La15ScSi24O72 in P1, triclinic by r2SCAN meta-GGA -> theoretical band gap 4.91 eV
SrZn(SeO3)2 in P21/c, monoclinic by DD-r2SCANH with spin-orbit coupling -> theoretical band gap 7.55 eV
BaWTeO5F2 in P21/c, monoclinic by DD-r2SCANH with spin-orbit coupling -> theoretical band gap 5.48 eV
ZrVO4 in P2/c by HSE06 hybrid DFT -> theoretical band gap 2.91 eV
Ta4GaC3 in P63/mmc, no spin by r2SCAN meta-GGA -> theoretical band gap 0.00 eV
monoclinic Cu2GeS3 in Cc by HSE06 hybrid DFT -> theoretical band gap 1.19 eV [experiment: band gap = 1.65 eV (powder, 295 K, quantum-efficiency edge)]
YGa7Al24N32 in Cm, monoclinic by r2SCANh -> theoretical band gap 4.85 eV
TcAlGe in I4/mmm by HSE06 hybrid DFT -> theoretical band gap 0.00 eV
RbSnTe2 in I4/mcm by HSE06 hybrid DFT -> theoretical band gap 0.00 eV
scheelite-type CaWO4 by HSE06 hybrid DFT -> theoretical band gap 5.68 eV
Pb2Ti3O8 in C2/m, monoclinic by HSE06 hybrid DFT -> theoretical band gap 2.81 eV
Mg15Sn in P-6m2, hexagonal by r2SCAN meta-GGA -> theoretical band gap 0.00 eV
stannite CuZn2InS4 by HSE06 hybrid DFT -> theoretical band gap 2.06 eV
Ba3Sc2O5Te in P4/mmm by G0W0 with spin-orbit coupling -> theoretical band gap 3.20 eV
InSiSe3 in P-31m, trigonal by rev-vdW-DF2 -> theoretical band gap 0.64 eV
Ca2MoO5 in C2, monoclinic by HSE06 hybrid DFT -> theoretical band gap 4.55 eV
IrSi29N40 in P1, triclinic by HSE06 hybrid DFT -> theoretical band gap 1.94 eV
Ti2V4O9 in P-3c1, trigonal by r2SCAN+U -> theoretical band gap 0.99 eV
KZnPO4 in P21 by r2SCAN meta-GGA -> theoretical band gap 4.39 eV
In2AlP3 in I-4m2, tetragonal by HSE06 hybrid DFT -> theoretical band gap 2.12 eV
Cd3Mo(H2PO3)8·4H2O in P1, triclinic by r2SCAN+rVV10 -> theoretical band gap 1.82 eV
Li3Bi3Si2O10 in Pc, monoclinic by DD-r2SCANH with spin-orbit coupling -> theoretical band gap 4.97 eV
ordered PbSe0.5S0.5 in R-3m, rhombohedral by HSE06 hybrid DFT -> theoretical band gap 0.76 eV [experiment: PbSe0.5S0.5 (alloy, Fm-3m): band gap = 0.33 eV (300 K)]
CsGaP in Immm, orthorhombic by r2SCAN meta-GGA -> theoretical band gap 0.00 eV